{"formula": "orthorhombic Ce2Si7", "sg": "Cmmm, orthorhombic", "case": "Ga at the Si position (Ga_Si) (4-fold site), substituted fraction x = 1/28", "xc": "HSE06", "electronic DOS in a window of about ±0.4 eV centered on the Fermi energy [states/eV per atom]": 0.553}
{"formula": "tetragonal Al8NiSc2", "sg": "P4/mmm, tetragonal", "case": "neutral Ni antisite on the Sc site (Ni_Sc), calculated in a cell of 44 atoms", "xc": "HSE06", "electronic DOS in a window of about ±0.4 eV centered on the Fermi energy [states/eV per atom]": 0.263}
{"formula": "monoclinic SrBa2B2O6", "sg": "C2/m, monoclinic", "case": "(100) slab, d_slab = 8.5 Å", "xc": "HISS+SOC", "calculated bandgap energy [eV]": 4.77}
{"formula": "PdTl2Cl6", "sg": "Fm-3m", "case": "(111) surface, 11.2 Å film", "xc": "rSCAN", "electron affinity χ [eV]": 5.82}
{"formula": "V4AlB5", "sg": "Amm2", "xc": "LDA", "remark": "doubtful: it includes the strain energy of another functional's geometry", "heat of formation [eV/atom]": -0.63}
{"formula": "tetragonal Pt5MnP", "sg": "P4/mmm, tetragonal", "case": "Au at the Pt position (Au_Pt) (11-fold site), substituted fraction x = 1/20", "xc": "r²SCAN", "a-axis length [Å]": 3.920, "unit-cell parameter c [Å]": 6.945, "average bond length at the dopant site (2 nearest neighbors) [Å]": 2.579, "relative change in mean atomic volume [%]": 0.717}
{"formula": "tetragonal SnTiZr", "sg": "P4/nmm, tetragonal", "case": "(101) slab, d_slab = 10.6 Å", "xc": "PBEsol", "surface energy σ [J m-2]": 2.19}
{"formula": "monoclinic AuCrSe4", "sg": "P2/m, monoclinic", "case": "Mo at the Cr position (Mo_Cr), substituted fraction x = 1/4", "xc": "SevenNet-l3i5 (machine-learned potential)", "energy of substitution [eV]": 0.40}
{"formula": "tetragonal PdMo2V3", "sg": "P4/mmm, tetragonal", "case": "(110) slab, d_slab = 8.7 Å", "xc": "HSE06", "calculated bandgap energy [eV]": 0.00}
{"formula": "tetragonal SnPb4S5", "sg": "I4/m, tetragonal", "case": "(100) slab, d_slab = 4.6 Å", "xc": "HSE06", "calculated bandgap energy [eV]": 0.82, "observed": "bulk Pb0.8Sn0.2S (alloy, Pnma): band gap = 1.22 eV (295 K, diffuse reflectance)"}
{"formula": "tetragonal GaNiY2", "sg": "P4/mmm, tetragonal", "xc": "PBEsol", "average volume per atom [Å^3/atom]": 20.3}
{"formula": "In4Al3P6As", "sg": "P1", "xc": "TM", "calculated width of the largest electronic gap close to E_F [eV]": 1.299, "calculated energy gap between occupied and unoccupied states [eV]": 1.299}
{"formula": "triclinic Al8Rh2Ir", "sg": "P1, triclinic", "case": "neutral missing Al atom (V_Al) (site 6 of 8), calculated in a cell of 33 atoms", "xc": "HSE06", "electronic DOS in a window of about ±0.4 eV centered on the Fermi energy [states/eV per atom]": 0.261}
{"formula": "monoclinic Al2Ga3InSb6", "sg": "C2, monoclinic", "case": "neutral Al antisite on the Ga site (Al_Ga) (site 2 of 3), 36-atom host supercell, chemical potentials taken from the elemental phases", "xc": "r2SCAN+D3(BJ)", "formation energy [eV]": -0.06}
{"formula": "tetragonal LiOH", "sg": "P4/nmm, tetragonal", "case": "neutral missing O atom (V_O), 24-atom host supercell, chemical potentials taken from the elemental phases", "xc": "rVV10", "formation energy [eV]": 4.31}
{"formula": "monoclinic Zr2La2GeO9", "sg": "C2/m, monoclinic", "xc": "LAK", "remark": "doubtful: it includes the strain energy of another functional's geometry", "heat of formation [eV/atom]": -3.43}
{"formula": "SrZnF4", "sg": "C2/c", "case": "K substituting for Sr, 1 in 4", "xc": "PBEsol", "energy of substitution [eV]": 6.65}
{"formula": "monoclinic IrGeSe", "sg": "P21, monoclinic", "xc": "PBEsol", "remark": "without LO-TO splitting", "ω_max(Γ) [cm⁻¹]": 308}
{"formula": "triclinic Sb2SeTe2", "sg": "P-1, triclinic", "case": "neutral Sb antisite on the Te site (Sb_Te) (site 1 of 3), calculated in a cell of 30 atoms", "xc": "rVV10", "calculated energy gap between occupied and unoccupied states [eV]": 0.000}
{"formula": "rhombohedral InSbTe2", "sg": "R3m, rhombohedral", "case": "(11-20) slab, d_slab = 6.4 Å", "xc": "HSE06", "ionization energy [eV]": 4.37}
{"formula": "cubic AlInScY", "sg": "F-43m, cubic", "case": "(110) slab, d_slab = 12.5 Å", "xc": "r2SCAN+SOC", "electronic DOS in a window of about ±0.2 eV centered on the Fermi energy [states/eV per atom]": 0.600}
{"formula": "cubic Cr5V3", "sg": "Im-3m, cubic", "case": "neutral vanadium antisite on the Cr site (next to 2 Cr and 6 V), 32-site supercell, μ_Cr at the Cr-rich limit", "xc": "r²SCAN", "formation energy [eV]": -0.33}
{"formula": "hexagonal Fe5Si3", "sg": "P63/mcm, hexagonal", "case": "Li at the Si position (Li_Si), substituted fraction x = 1/12", "xc": "PET-OMat-S (machine-learned potential)", "energy of substitution [eV]": 1.98}
{"formula": "MnPdGa2", "sg": "P4/mmm", "case": "(110) surface, 3.9 Å film", "xc": "LDA", "electronic DOS in a window of about ±0.2 eV centered on the Fermi energy [states/eV per atom]": 0.673, "degree of spin polarisation around E_F [%]": -39.10, "largest local spin magnetic moment μ_spin [μB]": 3.188}
{"formula": "orthorhombic Al2SSe2", "sg": "Imm2, orthorhombic", "case": "neutral missing S atom (V_S), 45-atom host supercell, chemical potentials taken from the elemental phases", "xc": "PBEsol", "formation energy [eV]": 2.36}
{"formula": "LaCa4Se5", "case": "(001) slab, approximately 15 Å thick, {100} in cubic notation, with strontium replacing the outermost calcium", "xc": "PBEsol", "work function φ [eV]": 2.34}
{"formula": "Cd2SnO4", "sg": "Pbam", "case": "Co substituting for Sn, 1 in 4", "xc": "r²SCAN", "remark": "doubtful: two programs disagree under PBEsol", "energy of substitution [eV]": 2.98}
{"formula": "trigonal Pb2CaTe3", "sg": "P-3m1, trigonal", "xc": "r2SCAN+SOC", "direction-averaged hole mass m_h (harmonic mean) [m0]": 0.120}
{"formula": "tetragonal ZnIr2V", "sg": "P4/mmm, tetragonal", "case": "(110) slab, d_slab = 9.9 Å", "xc": "r2SCAN+SOC", "surface energy σ [J m-2]": 2.58}
{"formula": "tetragonal Cu2PS4", "sg": "I-42m, tetragonal", "case": "Sb at the P position (Sb_P), substituted fraction x = 1/8", "xc": "PBEsol", "energy of substitution [eV]": 1.09}
{"formula": "orthorhombic Al2In4B2Sb5As3", "sg": "Imm2, orthorhombic", "xc": "r²SCAN", "mean Sb NN distance [Å]": 2.388}
{"formula": "tetragonal InPt2Ce2", "sg": "P4/mbm, tetragonal", "xc": "HSE06", "calculated bandgap energy [eV]": 0.00}